Within r2SCAN, HfAl2MgO6 [P4/mmm] is found to have an atomic volume of 9.4 Å³/atom.

Ga2Rh3La [P6/mmm] (under biaxial strain of -2% in the (0001) plane) was studied in PBEsol, where its a-axis lattice constant equals 5.461 angstrom, its unit cell dimension c equals 3.886 angstrom, its density equals 9.714 g/cc, its average distance from each atom to its closest neighbor equals 2.610 angstrom, its minimum first-shell distance around Ga equals 2.502 angstrom and its distance from gallium to the furthest atom in its first coordination sphere equals 2.502 angstrom.

Within PBEsol, Sn2ZnNi [P-3m1] (under biaxial strain of -3% in the (0001) plane) is found to have an atomic volume of 18.0 Å³/atom.

CdI2-type SnSe2 (+1.5% [1-100] uniaxial strain) was studied in SevenNet-0+D3(BJ) (machine-learned potential) (remark: without LO-TO splitting), where its highest Γ-point phonon frequency equals 194 cm⁻¹.

TaTiCSi [R3m] was studied in PBEsol, where its density of states N(E) averaged over approximately E_F ± 0.2 eV equals 0.582 states/eV per atom and its average Fermi velocity equals 4.456 10⁵ m/s.

Na2H4NiSe2O10 [P-1] (under biaxial strain of +2% in the (100) plane) was studied in r2SCAN0, where its largest atomic spin magnetic moment equals 1.799 μB.

SnTiBa2O6 [Amm2] was studied in r2SCAN (remark: doubtful: it includes the strain energy of another functional's geometry), where its formation enthalpy equals -2.95 eV per atom.

TiHfSi4 [Amm2] (under biaxial strain of -3.6% in the (010) plane) was studied in LDA, where its density of states N(E) averaged over approximately E_F ± 0.2 eV equals 0.273 states/eV per atom.

CsCl-type AlNi (under biaxial strain of +1.6% in the (110) plane) was studied in WC, where its calculated energy band gap equals 0.00 eV. Experimentally, unstrained AlNi (CsCl structure, Pm-3m) has a band gap of 0 eV (metallic, no gap).

SiGe7 [P3m1] was studied in vdW-DF2, where its formation enthalpy equals 0.03 eV per atom.

Within PBE, Ca4AsNbS8 [C2/m] is found to have a mean distance d_avg of the 6 nearest atoms from the As site of 2.524 angstrom.

Within CHGNet 0.3.0 (machine-learned potential), TaTi [Cmmm] (remark: without LO-TO splitting) is found to have a highest Γ-point phonon frequency of 147 cm⁻¹.

gray antimony (Sb) was studied in PBEsol, where its a-axis lattice constant equals 4.327 angstrom, its unit cell dimension c equals 11.05 angstrom, its density equals 6.770 g/cc, its average distance from each atom to its closest neighbor equals 2.931 angstrom, its minimum first-shell distance around Sb equals 2.931 angstrom and its distance from antimony to the furthest atom in its first coordination sphere equals 3.297 angstrom. As measured, Sb (R-3m) has a = 4.307, c = 11.273 Å (rhombohedral, hexagonal axes) and a density of 6.68 g/cm³ (α).

Ga2SrO4 [Cc] was studied in PBE, where its electron band mass equals 0.36 m_0.

Within PBEsol, BiAlO3 [R3m] is found to have a calculated energy band gap of 2.39 eV.

Within PBE, MoFeNi [P21/m] is found to have an atomic volume of 12.3 Å³/atom.

Within PBEsol, AgCoGdB2 [I-4m2] (at a pressure of 12 GPa) is found to have a relative volume change of -6.161 %.

Within PET-MAD-S 1.6 (machine-learned potential), SnInK [F-43m] is found to have a lowest optical phonon frequency at Γ (imaginary shown as negative) of 118.2 cm⁻¹.

hcp Ag (under biaxial strain of -1% in the (0001) plane) was studied in SCC-DFTB (tight binding) (remark: without LO-TO splitting), where its highest Γ-point phonon frequency equals 108 cm⁻¹.

AlGa6Ag3Gd [R-3c] was studied in PBE+U, where its formation enthalpy equals -0.18 eV per atom.

Within LAK, HfAl2PbO6 [P4/mmm] is found to have an electron band mass of 0.58 m_0.

ZnY [R-3m] was studied in PBEsol, where its v_L (polycrystal) equals 4.032 km/s, its speed of sound (shear waves, polycrystal) equals 2.123 km/s and its elastic-constant Debye temperature T_D equals 244.6 K. Experiment gives ZnY (Pm-3m) a Debye temperature of 307 K (from the elastic constants, on a single crystal).

Cr2CuAgSe4 [Cm] was studied in MACE-MPA-0 (machine-learned potential), where its lowest optical phonon frequency at Γ (imaginary shown as negative) equals 41.33 cm⁻¹.

Within PBEsol, LN-type SnZnO3 (+2% [11-20] uniaxial strain) is found to have an average Poisson strain of -0.650 %.